Calculated properties

Within DFT (LDA), TaW2MoSi8 [Cmmm] is found to have a density of states within about 0.4 eV of the Fermi energy of 0.203 states/eV per atom.

Ca2SF2 [P-3m1] (sheared by +1.5% between the [0001] and [1-100] axes) was studied in hybrid DFT (HSE06), where its calculated smallest valence-to-conduction band gap at the same k-point equals 4.773 eV, its ΔE vs. the undeformed cell equals 0.601 meV atom⁻¹ and its τ equals 0.734 GPa.

Within DFT (r2SCAN), B2NP [R3m] is found to have a calculated electronic band gap of 0.50 eV.

Within DFT (LDA), C15 ZrCo2 is found to have a volume of 12.8 Å³ per atom. Experimentally, it has a volume of 13.89 Å³/atom (diffraction).

MgScNO [P4/mmm] (at 5 GPa) was studied in MGGAC, where its calculated smallest valence-to-conduction band gap at the same k-point equals 1.557 eV.

VCrIr3Mn3 [P-6m2] (+2% strain applied along the [11-20] axis) was studied in DFT (LDA), where its density of states within about 0.2 eV of the Fermi energy equals 1.323 states/eV per atom, its ΔE vs. the undeformed cell equals 6.032 meV atom⁻¹ and its uniaxial stress (tension positive) equals 7.778 GPa.

Zr2TiAg [P4_2/mmc] was studied in EAM (force field), where its lowest ω_opt(Γ) (< 0 if imaginary) equals 37.96 cm⁻¹.

Zr3SSeTe4 [P3m1] (+2% biaxial strain in the (0001) plane) was studied in DFT (r2SCAN), where its density of states within about 0.2 eV of the Fermi energy equals 0.115 states/eV per atom.

SnBr2 [C2/m] (-1.5% strain applied along the [100] axis) was studied in rVV10, where its calculated electronic band gap equals 1.66 eV. When unstrained SnBr2 (Pnma) is measured, the band gap is 3.4 eV.

Within DFT-PBEsol, Ti3AuN [P63/mmc] is found to have a bulk modulus K of 171 GPa.

Cs2KInCl6 [Fm-3m] was studied in DFT (r2SCAN), where its volume equals 33.0 Å³ per atom.

Within hybrid DFT (HSE06), La4Au2O [I4/mmm] is found to have an enthalpy of formation of -1.29 eV/atom.